formula & space group & case & functional & volume [Å³ per atom] & observed \\
\hline
SrMgAu$_{2}$Si$_{2}$ & P$\bar{3}$m1, trigonal & - & r2SCAN+SOC & 20.2 & - \\
K$_{2}$MnCl$_{5}$Br & I4mm, tetragonal & - & MACE-MPA-0 (machine-learned potential) & 28.3 & - \\
Ba$_{2}$CuAgCd$_{2}$S$_{5}$ & Cm, monoclinic & +2.25% biaxial strain in the (001) plane & DFT-HSE06 & 24.6 & - \\
NaI$_{2}$ & C2/m, monoclinic & - & DFT (LDA) & 35.5 & - \\
Gd3RbTl2S6 & C2/m & - & DFT-r2SCAN & 27.2 & - \\
ordered Sc$_{2}$Se$_{0.5}$Te$_{2.5}$ & R$\bar{3}$m, rhombohedral & - & r2SCAN+rVV10 & 28.7 & - \\
HfSn$_{2}$PtS$_{8}$ & C2/m, monoclinic & +1.5% biaxial strain in the (100) plane & BEEF-vdW & 23.9 & - \\
Sc$_{2}$SbBi & P6$_{3}$/mmc, hexagonal & at 1.5 GPa & TM & 25.3 & - \\
ordered MgS$_{0.8}$Te$_{0.2}$ & I$\bar{4}$m2, tetragonal & - & DFT-r2SCAN & 24.6 & - \\
Hf3VP4 & P3m1 & - & SevenNet-l3i5 (machine-learned potential) & 17.0 & - \\
3C-SiC & F$\bar{4}$3m, cubic & - & SCAN+rVV10 & 10.3 & volume = 10.35 Å³/atom (diffraction) \\
ordered ZnSe$_{0.2}$Te$_{0.8}$ & Imm2, orthorhombic & - & PET-OMat-S (machine-learned potential) & 28.3 & - \\
SrY$_{2}$O$_{4}$ & Fd$\bar{3}$m, cubic & - & DFT-r2SCAN & 16.7 & SrY2O4 (Pnma): volume = 14.58 Å³/atom (diffraction) \\
Rb$_{2}$TiF$_{6}$ & Fm$\bar{3}$m, cubic & - & PET-MAD-S 1.6 (machine-learned potential) & 17.4 & - \\
TiTa$_{2}$W$_{3}$ & P$\bar{3}$m1, trigonal & - & PET-OMat-S (machine-learned potential) & 16.8 & - \\
trigonal BaSi$_{2}$ & P$\bar{3}$m1, trigonal & -0.75% biaxial strain in the (0001) plane & PBEsol+D3 & 23.9 & unstrained BaSi2 (P-3m1): volume = 25.20 Å³/atom (diffraction) \\